Simulation summary

BeZnO₂ (I-42d), point defect Bi(Zn), 1 in 8 by SevenNet-l3i5+D3(BJ) (machine-learned potential) -> substitutional energy 3.37 eV
hexagonal close-packed iridium(11-20), 4.1 Å film by DFT (PBE) -> average nearest-neighbor distance 2.515 Å, slab thickness between the outermost nuclei 2.504 Å, minimum interatomic distance 2.504 Å
LaMn2Ge (R-3m) by DFT-LDA -> density of states within about 0.4 eV of the Fermi energy 0.923 states/eV per atom
L10 AuCu, point defect Ag(Cu), 1 in 16 by DFT (PBE) -> density of states within about 0.4 eV of the Fermi energy 0.303 states/eV per atom
In₂GaAlO₆ (P-6m2), point defect Liᵢ×, 30-atom cell, from the pure elements by DFT (PBE) -> E_f 0.32 eV
1T-iridium ditelluride, point defect Nb(Ir), 16.7% Nb by PBE+D3(BJ) -> density of states within about 0.4 eV of the Fermi energy 0.460 states/eV per atom
wurtzite aluminum nitride(10-10), 13.5 Å film by HSE06@PBE -> conduction band minimum below the vacuum level 2.58 eV [observed: AlN (wurtzite, P63mc): electron affinity 1.9 eV (298 K)]
TiRuO₄ (P-42₁m), point defect N(O) (next to 1 Ru and 2 Ti), 6.25% N by r2SCAN meta-GGA -> density of states within about 0.4 eV of the Fermi energy 0.483 states/eV per atom
cubic barium stannate (Pm-3m) by DFT (PBEsol) -> bulk modulus B0 152 GPa [observed: bulk modulus 176 GPa (cubic perovskite, powder, 300 K, high-pressure synchrotron x-ray diffraction)]
2H-gallium antimonide(11-20), 8.6 Å film by DFT (PBEsol) -> average nearest-neighbor distance 2.626 Å, slab thickness between the outermost nuclei 6.969 Å, minimum interatomic distance 2.609 Å
TiAsI (P3m1), nanosheet, 2 layers by r2SCAN meta-GGA (remark: doubtful) -> IP 5.95 eV
LiCaH₃ (Pm-3m) by DFT-LDA -> refractive index difference ne − no 0.000
InGaSeTe, point defect V(Te)× in a sheet, 36-atom cell by DFT (PBEsol) (remark: doubtful) -> conduction band minimum below the vacuum level 4.30 eV
NiSi₂ (nickel disilicide) (Fm-3m), (110)-oriented surface, 5.8 Å film by DFT (PBE) -> average nearest-neighbor distance 2.338 Å, slab thickness between the outermost nuclei 3.978 Å, minimum interatomic distance 2.314 Å
Al₄As₃Sb (Cm) by PET-OMAD-S+D3(BJ) (machine-learned potential) -> atomic volume 23.6 A^3/atom
Rb₂ClF (P4/mmm) by DFT (PBEsol) -> maximum zone-centre vibrational frequency of the computational cell 173.7 1/cm
ScInO3 (R3c), (11-20) surface, 8.0 Å film by DFT-LDA -> γ_surf 1.56 J m⁻²
CoMg₃ZnO₅ (Imm2) by rigid-ion Morse (force field) -> atomic volume 9.4 A^3/atom
Ti3SnS8 (P-3m1), sheet, 1 layer by PBE+rVV10L (remark: doubtful) -> density of states within about 0.2 eV of the Fermi energy 0.077 states/eV per atom
L12 TiPt₃(111) (Pm-3m), 13.5 Å film by optB88-vdW -> workfunction 5.43 eV [observed: work function 5.02 eV (single crystal, (111) face, ultraviolet photoelectron spectroscopy)]
ScGaO₃(100) (C2/m), 12.5 Å film by MACE-MPA-0 (machine-learned potential) -> γ_surf 0.54 J m⁻²
Sn₂PtS₄Se₂ (P3m1) by r2SCAN meta-GGA (remark: doubtful: it includes the strain energy of another functional's geometry) -> formation energy per atom -0.44 eV/atom
Si₅C₃(010) (Cm), 8.0 Å film by Tersoff (force field) (remark: doubtful: the cells may differ in a second way, such as a distortion that only some of them made, so their differences needn't come from the stated change) -> γ_surf 1.80 J m⁻²
HfGeO₄ (hafnium germanate) (P2/c), (001)-oriented surface, 4.9 Å film by WC -> calculated band gap 2.59 eV
β-molybdenum disilicide(0001), 13.1 Å film by DFT (PBE) -> workfunction 4.18 eV [observed: MoSi2 (I4/mmm): work function 4.5 eV]
Ta₂TiVC₄(010) (C2/m), 6.1 Å film by DFT (PBEsol) -> γ_surf 3.68 J m⁻²
ZnTe (F-43m), (110) surface, 13.1 Å film by DFT (PBEsol) -> conduction band minimum below the vacuum level 3.54 eV [observed: ZnTe (cubic, F-43m): electron affinity 3.5 eV]
K3NdP2O8 (P21/m), neutral O vacancy (site 3 of 6), 28-atom cell, from the pure elements by DFT (PBEsol) -> E_f 4.62 eV
MgZnO₂ (Cm), point defect V(Mg)× (site 2 of 3), 36-atom cell, from the pure elements by MACE-MPA-0 (machine-learned potential) -> E_f 6.60 eV
SrCa₃Si₈ (C222) by PBE+D3(BJ) (remark: doubtful: it includes the strain energy of another functional's geometry) -> formation energy per atom -0.42 eV/atom
In₂AlAs₃(100) (I-4m2), 6.3 Å film by HSE06@PBE -> calculated smallest direct gap 1.446 eV
TaN, (11-20) film, about 7 Å thick, with W for the outermost Ta by revPBE -> workfunction 4.62 eV